Computed values

Zr2NaS4 in #166; DFT (PBEsol); volume 20.5 Å^3/atom
delafossite AgLuO2 in #166; r2SCAN+rVV10; magnetic moment 0.00 μB per atom
Nb2CS MAX phase in P63/mmc; r2SCAN+rVV10; volume 13.7 Å^3/atom
VPS3 in R-3; r2SCAN+rVV10; magnetic moment 0.00 μB per atom
Be2SrP2 in #139; r2SCAN+rVV10; volume 16.7 Å^3/atom
FeCuKF6 in #14; r2SCAN meta-GGA; volume 13.8 Å^3/atom
Ag2Sr2Ba in #65; r2SCAN meta-GGA; volume 38.6 Å^3/atom
Hf2HgSrO6 in #155; r2SCAN+rVV10; mass density 9.29 g/cm^3; ΔE vs. competing phases 55 meV/atom; cohesive energy (E_coh) 6.38 eV per atom
YMgSi in Pnma; r2SCAN meta-GGA; modulus of rigidity 53 GPa; elastic modulus 129 GPa
BaCd(SO4)2 in P321; r2SCAN meta-GGA; magnetic moment 0.00 μB per atom
Ni3Zr in #166, spin-paired calculation; r2SCAN meta-GGA; ΔHf -0.44 eV per atom
Ti5P3 in #193; r2SCAN meta-GGA; ΔHf -1.21 eV per atom
Fe2Mn5S8 in #38, transition: Curie; r2SCAN+rVV10 fit to orders; Weiss constant from a fit to ordered spin states -1992 K
NbLiN2 in #194; HSE06 hybrid DFT; computed minimum direct band gap 2.14 eV
TlMnF3 in Pm-3m; HSE06 hybrid DFT; HSE06 band gap reduction on ferromagnetic spin alignment 1.05 eV; FM-state bandgap (HSE06) 3.34 eV
(C6H2O2Cl2)(Br2) in #2; r2SCAN+D4; magnetic moment 0.00 μB per atom
SnPbCu7 in #129; DFT (PBE); computed energy gap 0.00 eV
AlTiNi2 in #225; r2SCAN meta-GGA; mass density 6.39 g/cm^3; ΔE vs. competing phases -53 meV/atom; cohesive energy (E_coh) 5.03 eV per atom; density of states at the Fermi energy 0.83 per eV per atom; vs lab value: density 6.38 g/cm³ (DO3)
Gd2NaF7 in #2; DFT (PBE); volume 13.6 Å^3/atom
SmLaSb in #139; the Hubbard-I limit (on PBEsol, with multiplets scaled to measurement); unoccupied 4f state energy measured from the Fermi energy 0.45 eV; lanthanide valence in the Hubbard-I approximation 3
lithium metavanadate in #161; DFT (PBE); mass density 3.58 g/cm^3; ΔE vs. competing phases 89 meV/atom; cohesive energy (E_coh) 5.58 eV per atom; vs lab value: LiVO3 (monoclinic, C2/c): density 3.0005 g/cm³
Sr2FeO4 in I4/mmm; r2SCAN+rVV10; mass density 5.43 g/cm^3; ΔE vs. competing phases -20 meV/atom; cohesive energy (E_coh) 5.48 eV per atom; density of states at the Fermi energy 0.11 per eV per atom
NbCoAs in Pnma, compare: mixture; DFT (PBE); DFT-PBE energy gap Eg 0.00 eV
K3AlZrBr10 in R3m; r2SCAN meta-GGA; mass density 2.75 g/cm^3; ΔE vs. competing phases 26 meV/atom; cohesive energy (E_coh) 3.39 eV per atom
Mo3VH4 in #194, spin-paired calculation; r2SCAN meta-GGA; bulk modulus B 258 GPa
chromium(III) oxyhydroxide in #33; r2SCAN+U; volume 7.8 Å^3/atom; vs lab value: CrO(OH) (Pmn21): volume 7.70 Å³/atom (diffraction)
Ti2La2Ge2O11 in #12; r2SCAN meta-GGA; volume 11.6 Å^3/atom
OsTaSi in #62; DFT (PBE); volume 15.0 Å^3/atom
Hg2AuS2F in C2; HSE06 hybrid DFT; computed minimum direct band gap 2.55 eV
ReNCl2 in Imm2; rev-vdW-DF2; ΔHf -0.39 eV per atom
MgS2O7 in P21; DFT (PBE); volume 14.2 Å^3/atom
CaHfS3 in Pnma; r2SCAN meta-GGA; computed energy gap 1.83 eV